Computed values

formula, symmetry, system, measured, theory, result
Mg3P2, P-3m1, "temperature: 300, carriers: holes, doping: 19", -, r²SCAN, hole deformation potential 3.9 eV; ion-clamped dielectric constant passed to AMSET 7.8; εs (AMSET input) 20.4; polar phonon effective energy ħω_eff 39 meV; longitudinal elastic modulus (AMSET input) 106 GPa
perovskite GaYO3, -, temperature: 300, -, r²SCAN, "phonon thermal conductivity κph in the direction where it is highest, from the Boltzmann equation with r2SCAN at room temperature 7.45 W/mK; κ_lat along the lowest-conductivity axis (T = 300 K, BTE, r²SCAN) 6.65 W/mK; ratio of κL in the most conductive direction to that in the least conductive at room temperature (Boltzmann transport, r²SCAN) 1.12; r2SCAN-BTE orientationally averaged lattice thermal conductivity at room temperature in the isotopically pure limit 7.16 W/mK; mean relative spectral width of the phonon modes at room temperature from Boltzmann transport theory at the r²SCAN level 2.3 %; proportion of κL due to wave-like phonon tunnelling at room temperature (Boltzmann equation, r2SCAN) 9 %"
PdKH4, Cmmm, -, -, r2SCAN+rVV10, current spin polarisation (positive for majority spin) 0.0 %; Fermi speed 5.70 10⁵ m/s; lowest intraband plasma frequency over all polarization directions 1.23 eV; electron mean free path–resistivity product λρ_0 71.8 10⁻¹⁶ Ω m²; ρ × λ (best axis) 42.2 10⁻¹⁶ Ω m²; ρ × λ (worst-case axis) 139.8 10⁻¹⁶ Ω m²
Tl2GeF6, Fm-3m, -, -, r²SCAN, ε∞ 2.61; min. optical phonon freq. (Γ point) 44 cm^-1; highest Γ-point phonon frequency including LO–TO splitting 615 cm^-1
InMgLi2, Fm-3m, -, -, "PBEsol, at 300 K with vibrations", atomic volume at room temperature with phonon contributions (PBEsol) 18.93 Å^3/atom
normal spinel Ga2MgO4, -, -, -, HSE06, calculated energy band gap 5.15 eV
Re2Sc5C7, Cmmm, -, -, r2SCAN+rVV10, V/N 12.1 Å^3/atom
Ag2YLuS4, Imm2, -, -, r2SCAN+rVV10, density ρ 5.96 g/cm³; energy relative to competing phases 20 meV per atom; atomisation energy per atom 4.97 eV per atom
InCuBaSe3, Cmcm, "gap: HSE06, wavelength: 589, thickness: 500", -, r²SCAN, calculated Kane energy EP of the lowest direct interband transition 0.36 eV
Ta2K3AsS11, Cc, -, -, r2SCAN+rVV10, density ρ 3.64 g/cm³; energy relative to competing phases -16 meV per atom; atomisation energy per atom 4.30 eV per atom
InPt2Zr2Sb, P-4m2, -, -, r²SCAN, V/N 21.7 Å^3/atom
Na2S, P-62m, -, "Na2S (Fm-3m): density 1.856 g/cm³ (293 K), cohesive energy 208 kcal/mol (298 K)", r²SCAN, density ρ 2.06 g/cm³; energy relative to competing phases 42 meV per atom; atomisation energy per atom 2.93 eV per atom
LiRh3H8, Pm-3m, -, -, GGA-PBEsol, density ρ 6.75 g/cm³; density of states at the Fermi energy 0.34 per eV per atom
UGaInO6, P312, -, -, r²SCAN, shear modulus 82 GPa; Young's modulus E 215 GPa
K2VMo5S6, Pm, -, -, r2SCAN+rVV10, V/N 20.4 Å^3/atom
GaNaCl4, P212121, -, -, r2SCAN+rVV10, net magnetization 0.00 μ_B/atom
KHBr2, I4/mcm, -, -, G0W0@r2SCAN (with r2SCAN's spin-orbit coupling added), "calculated smallest direct gap from G0W0 with spin-orbit coupling 7.13 eV; calculated direct QP gap minus fundamental QP gap (G_0W_0, SOC included) 0.00 eV"
ZnC2PH6Cl, P21/c, -, -, DD-r2SCANH with spin-orbit coupling, Eg^dir − Eg (DD-r2SCANH) 0.00 eV
Y2RhIr, Fm-3m, -, -, r2SCAN with the coupling to phonons, γ (r2SCAN) 3.75 mJ/(mol K²)
HgCaOBr2, P21/m, -, -, r2SCAN+rVV10, density ρ 5.61 g/cm³; energy relative to competing phases 17 meV per atom; atomisation energy per atom 3.40 eV per atom
quaternary Heusler SnNiCoMn, F-43m, -, "saturation moment per atom 1.2 μB (5 K, magnetisation isotherm to 50 kOe)", r²SCAN, maximum local magnetic moment 3.79 μB; μ0M 1.26 T; magnitude of the spin polarisation P at the Fermi energy 40 %; E(lowest non-FM order) − E(FM) 103 meV per magnetic atom
CuTiH, P4/mmm, -, -, r²SCAN, formation energy -0.21 eV per atom
wollastonite (CaSiO3), P-1, -, "density 2.905 g/cm³ (wollastonite, triclinic)", r²SCAN, density ρ 2.91 g/cm³; energy relative to competing phases -28 meV per atom; atomisation energy per atom 6.33 eV per atom
ordered MnSe0.8S0.2, R-3m, -, -, HSE06, calculated direct band gap 3.00 eV
vulcanite CuTe, Pmmn, -, -, GGA-PBEsol, ω_log 6.7 meV; λL (clean limit) 46 nm; intrinsic coherence length ξ0 1151 nm; relative width of the superconducting gap distribution on the Fermi surface 232 %; electron–phonon coupling constant times mean square phonon energy 45 meV²
NaBCNH3, P-3m1, -, -, HSE06, calculated energy band gap 6.73 eV
CuLiO, I4/mmm, -, "formation enthalpy -391.9 kJ/mol (powder, 298 K, oxide melt drop solution calorimetry)", r²SCAN, formation energy -1.30 eV per atom
SmAsO4, I41/a, -, -, "PBEsol, at 300 K with vibrations", atomic volume at room temperature with phonon contributions (PBEsol) 12.28 Å^3/atom
VSbO4, Cc, -, -, "at 0 K, r2SCAN", largest component of the clamped Pockels tensor 35.69 pm/V; clamped Pockels figure of merit n³r maximised over direction 675.5 pm/V; maximum clamped n³r/ε (ε along the applied field) 14.78 pm/V
TiTl2S2, P-3m1, -, -, "r2SCAN+rVV10, for the best-conducting or the mean polarisation", energy ħω_pl of the lowest plasma resonance (highest-conductivity or mean polarisation) 8.22 eV
InYGe2Te6, R3, -, -, r2SCAN+rVV10, V/N 32.8 Å^3/atom
α-ZrNCl, -, -, -, vdW-DF-cx, net magnetization 0.00 μ_B/atom